Compound, Symmetry, Case, Method, Result, lab value
B3 AlP(110), -, thickness t = 9.7 Å, HSE06, computed band gap 1.72 eV, "bulk AlP (F-43m): band gap 2.45 eV (300 K, indirect absorption edge)"
tetragonal InN₄Sc₂Y, "I4/mmm, no. 139", -, PBEsol, lattice constant a 4.642 Å; lattice constant c 9.209 Å, -